Computed values

compound, symmetry, system, theory, remark, result, experimental value
Sn2InMg7, I4/mmm, -, PET-OMat-S (machine-learned potential), -, average volume per atom 25 A^3/atom, -
Co2VSiGe, Cmcm, -, PBEsol+DMFT, -, largest lasting magnetic moment of any d shell in the paramagnetic regime 1.697 μB; largest instantaneous d-electron local moment 2.499 μB; mass enhancement m*/m 2.612, -
IrMgP, P-62m, "arsenic replacing phosphorus (As_P) (next to 3 Ir and 6 Mg), 16.7% As", N12-SX, -, mean density of states in a window of roughly ±0.4 eV centred on E_F 0.161 states/eV per atom, -
Sr2IrPt3Al4, P-4m2, "neutral Ir interstitial, 30-atom cell", MS0, doubtful: a label or description may not fit the structure that was computed, mean density of states in a window of roughly ±0.4 eV centred on E_F 0.418 states/eV per atom, -
Ga8NiCo3Ba4, Cm, -, r2SCAN+rVV10, doubtful: it includes the strain energy of another functional's geometry, heat of formation -0.3 eV per atom, -
cubic CaSiO3 perovskite, Pm-3m, -, HISS, -, modulus of rigidity (Hill average) 179.8 GPa; Young's modulus E in the Hill approximation 438.3 GPa; elastic stiffness coefficient c11 416.6 GPa; elastic stiffness coefficient c12 181.3 GPa; elastic stiffness coefficient c44 239.0 GPa; Poisson's ratio ν_H in the Hill approximation 0.219, -
BiLa6Sb3Te2, P-1, "neutral vacant lanthanum site (Va_La) (next to 3 Sb and 3 Te), 36-atom cell, from the pure elements", r2SCAN meta-GGA, -, formation energy E_f 3.1 eV, -
ZnRh5Fe4, P4/mmm, "(110) facet, 8.4 Å film", DFT (PBEsol), -, surface energy per unit area 2.2 J/m^2, -
Sr6SiSn2, P31m, "neutral Sn vacancy, 27-atom cell, from the pure elements", DFT-LDA, doubtful: it includes the strain energy of another functional's geometry, formation energy E_f 2.7 eV, -
Sn2Hf2S5Se3, P3m1, "aluminum replacing tin (Al_Sn) (next to 3 S and 3 Se), 1 in 6", r2SCAN meta-GGA, doubtful: it includes the strain energy of another functional's geometry, substitution energy -0.6 eV, -
Pt2YGe, Pnma, -, MACE-MPA-0 (machine-learned potential), -, bulk modulus B_0 137 GPa, -
SnCd3S4, P4/mmm, "antimony replacing sulfur (Sb_S) (next to 5 Cd and 1 Sn), 1 in 16", HSE06 hybrid DFT, -, mean density of states in a window of roughly ±0.4 eV centred on E_F 0.096 states/eV per atom, -
L12 ZrRh3, Pm-3m, "Hf substituting for Zr, 1 in 8", DFT (PBEsol), -, mean density of states in a window of roughly ±0.4 eV centred on E_F 0.917 states/eV per atom, -
inverse Heusler AlCoFe2, -, "(110) facet, 6.0 Å film", HSE06 hybrid DFT, -, magnetic moment per atom 1.8 μB/atom, -
Ir5Rh, Amm2, "(110) surface, 4.6 Å film", r2SCAN meta-GGA, doubtful: it includes the strain energy of another functional's geometry, surface energy per unit area 2.7 J/m^2, -
L10 NiCo, -, "(110) facet, 10.3 Å film", WC, -, magnetic moment per atom 1.2 μB/atom, -
GaInTe2, I4/mcm, "(101) facet, 10.4 Å film", HISS, -, EA 4.2 eV, -
Al2InPSb2, P3m1, "(11-20) facet, 4.3 Å film", DFT-LDA, -, EA 3.9 eV, -
GaLiSeS, I212121, -, r2SCAN meta-GGA, -, average volume per atom 22 A^3/atom, -
Ni5Ir, Cm, "(010) facet, 6.4 Å film", r2SCAN meta-GGA, -, magnetic moment per atom 0.8 μB/atom, -
ScPd6Ga2, C2/m, "(110) surface, 7.7 Å film", r2SCAN meta-GGA, -, mean density of states in a window of roughly ±0.2 eV centred on E_F 0.493 states/eV per atom, -
WRh2Al, P4/mmm, "neutral Rh vacancy, 32-atom cell", r2SCAN meta-GGA, -, mean density of states in a window of roughly ±0.4 eV centred on E_F 0.397 states/eV per atom, -
UCs2O4, I4/mmm, "(100) facet, 10.9 Å film", r2SCAN+D3(BJ)-ATM, -, surface energy per unit area 0.6 J/m^2, -
Pb2HgS3, C2/m, "(100) surface, 12.0 Å film", PET-OMat-S (machine-learned potential), -, surface energy per unit area 0.2 J/m^2, -
La3Co3Sb, P63/m, -, DFT (PBEsol), -, length of lattice vector a 9.360 Å; lattice constant c 4.241 Å; volumetric mass density 7.382 g/cm^3; mean nearest-neighbour (NN) spacing 2.633 Å; smallest interatomic separation 2.309 Å, -
Nb3Ti7, C2/m, "(100) facet, 13.0 Å film", HSEsol, doubtful: it includes the strain energy of another functional's geometry, surface energy per unit area 2.4 J/m^2, -
Zn2CdS3, R3m, "antimony replacing zinc (Sb_Zn) (site 1 of 2), 1 in 8", r2SCAN meta-GGA, -, substitution energy 3.8 eV, -
Ga3B4P7, I-4m2, -, r2SCAN meta-GGA, -, heat of formation -0.3 eV per atom, -
Pt6CaB2, P-31m, "neutral vacant boron site (Va_B), 27-atom cell", HSE06 hybrid DFT, -, mean density of states in a window of roughly ±0.4 eV centred on E_F 0.283 states/eV per atom, -
CrW2TiN2, P4mm, -, r2SCAN+rVV10, -, calculated bandgap energy 0.0 eV, -
ZnNaKSe2, C2/c, "(001) facet, 5.4 Å film", DFT-LDA, -, valence band maximum below the vacuum level 4.4 eV, -
Ga4ZnMgO8, R3m, "neutral vacant oxygen site (Va_O) (next to 3 Ga and 1 Mg), 28-atom cell", B1WC, -, calculated width of the largest electronic gap close to E_F 2.711 eV; calculated E_gap (HOMO-LUMO) 2.711 eV, "undoped Ga4ZnMgO8 (alloy, Fd-3m): band gap 4.75 eV (optical absorption)"